Simulation summary

compound, symmetry, theory, remark, calculated bandgap energy [eV], experimental value
CsRbAgTaTe4, #2, HSE06 hybrid DFT, -, 1.89, -
K4Ca4Mn8Sn3Sb5, #99, r2SCAN meta-GGA, -, 0.00, -
orthorhombic GeS, #62, optB86b-vdW, -, 0.00, band gap = 1.65 eV
PtHfS4, #166, G0W0 with spin-orbit coupling, -, 1.83, -
ordered Hf0.5Ti0.5O2, #29, HSE06 hybrid DFT, -, 4.22, "Hf0.5Ti0.5O2 (orthorhombic, Pbcn): optical gap = 3.42 eV (film, annealed, indirect allowed transition, XPS Hf:Ti 0.38:0.62, optical absorption)"
Be8BAsSe2S6, #156, r2SCAN meta-GGA, -, 2.04, -
LaOs3IrSb12, #148, r2SCAN meta-GGA, -, 0.57, -
TlNbO2Br2, #38, HSE06 hybrid DFT, -, 3.02, -
K2V3O8, P21212, HSE06 hybrid DFT, -, 2.91, "K2V3O8 (P4bm): optical gap = 0.5 eV (in the basal plane, ab-plane reflectance with Kramers-Kronig analysis)"
InTa7O19, #188, HSE06 hybrid DFT, -, 3.69, -
Mg2CdV2O8, #14, HSE06 hybrid DFT, -, 5.04, -
PdSn2O6, P42/mnm, DD-r2SCANH with spin-orbit coupling, -, 2.67, -
LiAg3Si2O6, #4, HSE06 hybrid DFT, -, 2.67, -
SiC3, F-43m, HSE06 hybrid DFT, -, 1.47, -
wurtzite-derived Mg2PN3, -, evGW0, -, 6.03, "band gap = 5.0 eV (powder, diffuse reflectance)"
BAsO3, #161, G0W0 with spin-orbit coupling, -, 6.84, -
TbInF4, #8, DD-r2SCANH, 4f levels left out, 4.02, -
K2Tl2Al3Si3O12Cl, #195, HSE06 hybrid DFT, -, 5.48, -
Zn2(NH2)Br3, #5, HSE06 hybrid DFT, -, 4.53, -
Sc5Ta2B13, #63, r2SCAN meta-GGA, -, 0.00, -
ScAl(BO3)2, #148, DD-r2SCANH, -, 8.13, -
BeO, #186, HSE06 hybrid DFT, -, 9.55, BeO (adamantine): band gap = 10.5 eV (300 K)
OsGaAl, #43, QSGW, -, 0.65, -
Mn3InO6, #206, HSE06 hybrid DFT, -, 2.70, -